Calculated properties

With DFT-PBE, we obtain for sodium cyanate (#19) a magnetic moment per atom of 0.00 μ_B/atom.
With DFT-PBE, we obtain for GaZr4Se8 (#216) a heat of formation of -1.21 eV per atom.
With DFT-r2SCAN, we obtain for Rb3NiO3 (#102) a largest atom-resolved magnetic moment of 1.71 Bohr magnetons, a net magnetization of 0.21 T and a ferromagnetic stabilization energy relative to the lowest competing magnetic order of 1 meV per magnetic atom.
Calculations on CsAc2CuSe4 (#122) with r2SCAN+rVV10 yield a calculated band-gap energy of 2.30 eV.
Calculations on Cu2MgO4 (#12) with DFT-r2SCAN yield a calculated band-gap energy of 0.92 eV.
With a learned potential, we obtain for KBe2H5 (#150) an E(lowest other structure from search) − E(this crystal) after MLIP-only relaxation of both of -2 meV/atom.
Calculations on MnPt2(CN)4 (P-1) with DFT-PBEsol yield a largest atom-resolved magnetic moment of 2.86 Bohr magnetons, a net magnetization of 0.00 T, a magnitude of the spin polarisation of the Fermi-level density of states of 0.0 % and a ferromagnetic stabilization energy relative to the lowest competing magnetic order of -15 meV per magnetic atom.
With r2SCAN+rVV10, we obtain for RaAg2Hg2S4 (#125) a crystallographic density D_x of 6.27 g/cm^3, a decomposition energy (negative if stable) of 33 meV/atom and an atomisation energy per atom of 3.08 eV per atom.
With DFT (LDA), we obtain for Mg2ZnGa3 (P63/mmc) a volume per atom of 17.1 A^3/atom.
Calculations on Sr3MnAsF5 (#160) with DFT-r2SCAN yield a crystallographic density D_x of 4.45 g/cm^3, a decomposition energy (negative if stable) of 102 meV/atom and an atomisation energy per atom of 4.92 eV per atom.
With r2SCAN+rVV10, we obtain for TlScS2 (#194) a shear modulus of elasticity of 33 GPa and a Young's modulus (Y) of 84 GPa.
Calculations on K2Mg(CO3)2 (R-3m) with AFQMC on the volume (against r2SCAN+rVV10) yield an AFQMC volume correction of 1.2 %.
Calculations on lithium arsenide (#194) with AFQMC on cohesion (against r2SCAN) yield an AFQMC correction to E_coh of 0.08 eV per atom.
Calculations on Li2NiGeO4 (Imma) with DFT-r2SCAN yield a crystallographic density D_x of 5.05 g/cm^3, a decomposition energy (negative if stable) of 36 meV/atom and an atomisation energy per atom of 4.74 eV per atom.
With DFT-HSE06, we obtain for Sr6Lu17AgO32 (#6) a calculated minimum direct band gap of 4.63 eV, a crystallographic density D_x of 8.85 g/cm^3 and a decomposition energy (negative if stable) of 33 meV/atom.
With DFT-HSE06, we obtain for Lu2HgF8 (Cm) a calculated band-gap energy of 5.35 eV.
Calculations on BaFeCu2As2 (#63) with DFT-r2SCAN yield a heat of formation of -0.53 eV per atom.
With DFT-PBE, we obtain for Na2H(OH) (#28) a shear modulus of elasticity of 7.6 GPa and a Young's modulus (Y) of 20 GPa.
Calculations on AuAlS2 (#194) with DFT-r2SCAN yield a magnetic moment per atom of 0.00 μ_B/atom.
Calculations on Na3AlAs2 (#72) with DFT-r2SCAN yield a volume per atom of 24.1 A^3/atom.
Calculations on LaAg2In (#225) with DFT-r2SCAN yield a crystallographic density D_x of 8.35 g/cm^3, an atomisation energy per atom of 3.42 eV per atom and a density of states at the Fermi level of 0.36 per eV per atom.
Calculations on Fe3Ge2B (#191) with DFT-r2SCAN yield a magnetic moment per atom of 0.00 μ_B/atom.
In experiments on K3AgO2 (P212121), the density is 3.45 g/cm³ (single crystal). With r2SCAN+rVV10, we obtain for K3AgO2 (#167) a crystallographic density D_x of 3.36 g/cm^3 and an atomisation energy per atom of 3.00 eV per atom.
In the lab, HoOCl (P4/nmm) shows a formation enthalpy of -3.442 eV/atom (powder, average of published experimental values). Calculations on holmium oxychloride (#129) with DFT-PBE yield a heat of formation of -3.09 eV per atom.